DFT results

Calculations on Sr2HfTiO6 (Amm2) with DFT-PBE (remark: doubtful) yield a hole conductivity effective mass (directional harmonic mean) of 1.361 m₀.

Calculations on SSeTa (P3m1) with PBE+D3(BJ) (remark: without LO-TO splitting) yield a highest-frequency Γ mode without LO–TO splitting of 357 cm-1.

Calculations on Ge2SbGaTe5 (P3m1) with rSCAN yield a density of states N(E) averaged over approximately E_F ± 0.2 eV of 0.245 states/eV per atom.

With PBE+D3, we obtain for a 2D slab of ordered Cd₀.₅Hg₀.₅I₂ a theoretical E_g of 1.38 eV.

Calculations on CoSe (P6₃/mmc) (+1.5% [0001] uniaxial strain, lateral dimensions fixed) with DFT-PBEsol (remark: doubtful) yield a Fermi velocity averaged over the Fermi surface of 3.122 10⁵ m/s.

Calculations on AgAuIn (P6₃/mmc) with SevenNet-0 (machine-learned potential) yield an enthalpy of formation of -0.05 eV/atom.

With WC, we obtain for Fe3Al (Fm-3m) (at 5 GPa) a Fermi velocity averaged over the Fermi surface of 2.238 10⁵ m/s and a maximum atom-resolved spin moment of 2.259 μ_B. Experimentally, Fe3Al (Fm-3m) at ambient pressure has an ordered moment of 2.14 μB (for Fe, Fe I site).

Calculations on wurtzite CSi with SevenNet-l3i5 (machine-learned potential) yield a polycrystalline shear modulus in the Voigt-Reuss-Hill approximation of 122.8 GPa, a modulus of elasticity (Hill average) of 309.7 GPa, a stiffness matrix element C11 of 392.5 GPa, a stiffness matrix element C12 of 152.7 GPa, a stiffness matrix element C13 of 98.49 GPa and a stiffness matrix element C33 of 459.6 GPa. In experiments on CSi (phase not stated), the shear modulus is 192 GPa. In experiments on CSi (α, P63mc), the Young's modulus is 466 GPa (ceramic, sintered, Hexoloy).

With DFT-PBE, we obtain for Ti2GaAl (P4/mmm) (+0.75% biaxial strain in the (001) plane) a unit-cell parameter a of 2.847 Å, a length of lattice vector c of 7.966 Å, a ρ_calc of 4.948 g/cm3, an avg. NN distance r_NN of 2.819 Å, a minimum first-shell distance around Ti of 2.810 Å and a longest Ti bond length in the first coordination shell of 2.854 Å.

Calculations on alpha′-CoFe with DFT-PBE (remark: doubtful: the cells may differ in a second way, such as a distortion that only some of them made, so their differences needn't come from the stated change) yield a density of states N(E) averaged over approximately E_F ± 0.4 eV of 0.665 states/eV per atom, a spin polarization around the Fermi energy of -53.93 %, a maximum atom-resolved spin moment of 2.808 μ_B and an energy relative to the R-3m ordering of -122.3 meV per atom. Measurements on it find an ordered moment of 3 μB (CuZn type, for Fe, ordered state).

Calculations on MnO₄W (Cmmm) with DFT-HSE06 yield a maximum atom-resolved spin moment of 4.270 μ_B. When MnO4W (P2/c) is measured, the ordered moment is 4.6 μB (for Mn, at a low temperature, by neutron powder diffraction, on a polycrystal).

Calculations on Ag₂Ba₂CSe (P-6m2) (0.5 GPa) with DFT-PBE yield an average volume per atom of 25.3 Å^3/atom.

With DFT-PBE, we obtain for Li₃PS₂Se₂ (Fmm2) (-4.5% [001] uniaxial strain, lateral dimensions fixed) an avg. NN distance r_NN of 2.267 Å, a minimum first-shell distance around P of 2.067 Å and a longest P bond length in the first coordination shell of 2.224 Å.

Calculations on Ge₄OS₃ (Pm) (-0.8% axial strain in the [010] direction) with rev-vdW-DF2 yield a longest Ge bond length in the first coordination shell of 2.538 Å and a mean lateral strain ε_lat of 0.409 %.

Calculations on Ge₄PdPt₃ (Pm) with DFT-PBEsol yield an enthalpy of formation of -0.51 eV/atom.

With HSE06@PBE, we obtain for a sheet of SnBiSbTe4 (+2% uniaxial strain in its plane, at right angles to a shortest lattice vector) a theoretical E_g of 0.89 eV.

Calculations on Sr2BiNbO6 (P4/mmm) with DFT-r2SCAN yield an average volume per atom of 15.2 Å^3/atom.

Calculations on AsGa₃P₂ (P3m1) with DFT-PBEsol yield an average volume per atom of 20.9 Å^3/atom.

Calculations on BInN₂ (P3m1) with rev-vdW-DF2 yield a density of states N(E) averaged over approximately E_F ± 0.4 eV of 0.420 states/eV per atom.

Calculations on AlN₆Sc₂Y₃ (Cm) (ε_biax = +1.6% in the (100) plane, all other strains zero) with MACE-MPA-0 (machine-learned potential) yield a strain energy E_s of 8.679 meV per atom and a mean in-plane normal stress in the tension-positive convention of 6.267 GPa.

With vdW-DF-C09, we obtain for a 2D slab of InSe a conduction-band effective mass of 0.19 m₀.

With DFT-HSE06, we obtain for AlLu₂O₆Sc (R3) a theoretical minimum direct band gap of 6.465 eV.

Calculations on ordered CoGe₀.₂₅Si₀.₇₅ (P2₁) (+0.5% axial strain in the [001] direction) with DFT (LDA) yield a density of states N(E) averaged over approximately E_F ± 0.4 eV of 0.371 states/eV per atom.

With DFT-PBEsol, we obtain for CoNi₂Si₆ (P-3m1) a density of states N(E) averaged over approximately E_F ± 0.2 eV of 0.172 states/eV per atom.

Calculations on Co₄PSn (P-6m2) (8 GPa) with DFT-PBE yield an average volume per atom of 11.7 Å^3/atom.

With DFT (LDA), we obtain for MnNiPdPt (Pmmm) a magnetic moment per atom of 1.13 Bohr magnetons per atom.

Calculations on Cu₂InO₄Sc (P-3m1) with DFT-PBE yield an average volume per atom of 13.8 Å^3/atom.

Calculations on AsNiTm (F-43m) with DFT-r2SCAN yield a magnetic moment per atom of 0.64 Bohr magnetons per atom.

With DFT-PBEsol, we obtain for NNbTa (P4/nmm) (-1.6% axial strain in the [110] direction) a unit-cell parameter a of 3.103 Å, a length of lattice vector c of 7.960 Å, a ρ_calc of 12.48 g/cm3, an avg. NN distance r_NN of 2.202 Å, a minimum first-shell distance around N of 2.193 Å and a longest N bond length in the first coordination shell of 2.236 Å.

With DFT (LDA), we obtain for ordered Cs₀.₅Li₁.₅S (P-3m1) ((0001)-plane biaxial strain: +2%) a theoretical minimum direct band gap of 2.651 eV.

With DFT-PBE, we obtain for Ag₂Hg (P6/mmm) a unit-cell parameter a of 4.843 Å, a length of lattice vector c of 2.902 Å, a ρ_calc of 11.73 g/cm3, an avg. NN distance r_NN of 2.831 Å and a shortest distance between mercury and a neighbouring atom of 2.902 Å.

Calculations on NbO₄Sc (P-4m2) with optB86b-vdW (remark: doubtful) yield a conduction-band effective mass of 0.60 m₀.